Computed values

At the HSE06 level, Cs2NaScH6 (space group Fm-3m) shows a calculated minimum direct band gap of 4.22 eV.
At the r2SCAN level, Rb3AlF6 (space group Fm-3m, cubic) shows a r2SCAN-calculated ε_inf of 2.00.
At the r2SCAN level, RbTaF6 (rubidium hexafluorotantalate) (space group P6_3/mmc, hexagonal) shows an E_form of -3.50 eV atom⁻¹.
According to r2SCAN+U+rVV10, TlNiCl3 (space group Pm-3m, cubic) has an energy change from FM to the most stable non-FM ordering of -145 meV per magnetic atom.
At the r2SCAN level, PtSnSe (space group Pca2_1, orthorhombic) shows a net magnetization of 0.00 Bohr magnetons per atom.
At the r2SCAN level, Sm2Pt2Hg (space group P4/mbm, tetragonal) shows a volume of 22.8 A^3/atom.
At the PBE level, FeTi2O5 (iron dititanate) (space group Cmcm, orthorhombic) shows an E_form of -2.52 eV atom⁻¹.
At the PBE level, Li2SiF6 (lithium hexafluorosilicate) (space group P4_2/mnm, tetragonal) shows an E_form of -3.11 eV atom⁻¹. In the lab, Li2SiF6 (P321) shows a formation enthalpy of -2880 kJ/mol (298.15 K).
At the r2SCAN+U level, SrFe2Si2O8 (space group P1, triclinic) shows a net magnetization of 0.00 Bohr magnetons per atom.
According to r2SCAN+rVV10, CsLi2TlCl4 (space group P4/mcc, tetragonal) has a volume of 25.5 A^3/atom.
According to r2SCAN, Ca2La3Sb3As (space group P63/mcm) has an E_form of -1.39 eV atom⁻¹.
At the HSE06 level, Ba2CdWO6 (space group C2/m) shows a calculated minimum direct band gap of 4.84 eV, a calculated band-gap energy (incl. SOC) of 4.58 eV, a crystal density of 7.61 g/cm^3 and an E_hull (compound itself excluded from the hull) of -29 meV atom⁻¹.
According to r2SCAN+U, CrF3 (chromium(III) fluoride) (space group R-3c, rhombohedral) has a maximum altermagnetic spin splitting of 0.08 eV, a mean altermagnetic band splitting of 0.015 eV and an energy of the lowest non-altermagnetic order relative to the lowest altermagnetic order of 2.7 meV per magnetic atom.
According to PBE, HfZrCl8 (space group Pma2) has a volume of 41.4 A^3/atom.
At the r2SCAN+rVV10 level, RbCoGe2O6 (space group P-31m) shows a bulk modulus K of 91 GPa.
At the HSE06 level, α-chromia shows a calculated minimum direct band gap of 4.56 eV. As measured, Cr2O3 (corundum, R-3c) has a smallest direct gap of 3.2 eV (film, 300 K, UV-Vis-IR absorption).